Q: What does r²SCAN give for Li4P2O7 (tetralithium pyrophosphate) (P-1, triclinic)?
A: The V/N is 10.9 A^3/atom.
When Li4P2O7 (P21/c) is measured, the volume is 10.96 Å³/atom (diffraction).

Q: What does r²SCAN+U give for Li2CoFeO4 (C2/c, monoclinic)?
A: The average spin moment per Co atom including induced moments is 4 Bohr magnetons and the average spin moment per Fe atom including induced moments is 5 Bohr magnetons.

Q: What does r²SCAN+rVV10 give for Hg2SiF6 (P-1, triclinic)?
A: The effective hole mass 18° away from the [01−1] direction is 1.4 m_0, the effective hole mass 21° away from the [111] direction is 3.4 m_0 and the hole effective mass m_h* at 19° from [100] is 6.2 m_0.

Task: estimate the HSE06 result for AgZnBi (C2/m, monoclinic).
Answer: computed band gap in the presence of spin-orbit coupling 0.00 eV

Q: What does r²SCAN give for CaCu9Ag2 (R-3m)?
A: The interband ε_2 at 3 eV is 8.7 and the interband ε_2 at 5 eV is 3.5.

Q: What does r²SCAN+rVV10 give for C14H12Br4 (P-1)?
A: The E_hull is 108 meV/atom, the cohesive energy E_c is 4.78 eV/atom and the ρ is 2.30 g/cm3.

Task: estimate the r²SCAN+rVV10 result for BaPdZnSb2 (P4/nmm).
Answer: optical dielectric constant (real part, 633 nm) 3.9 and ε_2 at 633 nm 11

Q: What does r²SCAN give for KAsIF3 (P-1, triclinic)?
A: The CBM effective mass is 4.70 m_0.

Q: What does r²SCAN give for Ti2WP2 (P4/mbm)?
A: The EFG V_zz (P) is 4.21 ×10²¹ V/m² and the asymmetry parameter η of the P EFG tensor is 0.05.

Q: What does HSE06 give for CaAl2SiO6 (P2/c)?
A: The computed electronic band gap is 6.60 eV.

Q: What does r²SCAN+rVV10 shifted to the HSE06 gap give for C4H4Li2O6 (Cc)?
A: The lowest photon energy with direct absorption coefficient α_dir ≥ 1 μm⁻¹ is 6.30 eV, the computed onset–gap separation (E_onset − E_gap) is 0.06 eV, the lowest photon energy with direct absorption coefficient α_dir ≥ 10 μm⁻¹ is 6.66 eV, the 589 nm absorption coefficient due to k-conserving transitions is 0.00 per μm and the ideal PCE at 0.5 μm absorber thickness (direct transitions only) is 0.0 %.

Q: What does r²SCAN give for Ti4CoNiAs2 (Pm, monoclinic)?
A: The net magnetization is 0.00 Bohr magnetons per atom.